DFT results

Calculations on orthorhombic Sc₅Si₂Te₂ (space group Cmce) with PET-OMat-S (machine-learned potential) yield a G_VRH of 44.38 GPa, a modulus of elasticity (Hill average) of 109.8 GPa, a polycrystalline Poisson's ratio ν (Hill average) of 0.238, a polycrystalline longitudinal sound velocity of 5.293 km s⁻¹, a polycrystalline transverse sound velocity of 3.105 km s⁻¹ and a Debye temperature Θ_D from the average sound velocity of 368.6 K.
Experiment gives ScP (Fm-3m) a volume of 18.74 Å³/atom (diffraction). Calculations on rock-salt scandium phosphide (space group Fm-3m) with r2SCAN-L yield a cell volume per atom of 18.7 Å³ per atom.
With LDA+U, we obtain for the (11-20) surface plane of trigonal MnSb₂O₆ (manganese antimonate) (space group P-31m) (5.2 Å film) (remark: doubtful: the cell's symmetry or starting geometry may have kept it from a lower structure) a net spin moment of 0.33 μB/atom.
Calculations on I-site Se (Se(I)) (1-fold site) in triclinic TeI₄ (tellurium tetraiodide) (space group P-1) (1 in 24) with DD-RSH-CAM (remark: doubtful) yield a net magnetic moment of the simulation cell (spin only) of 1 μB.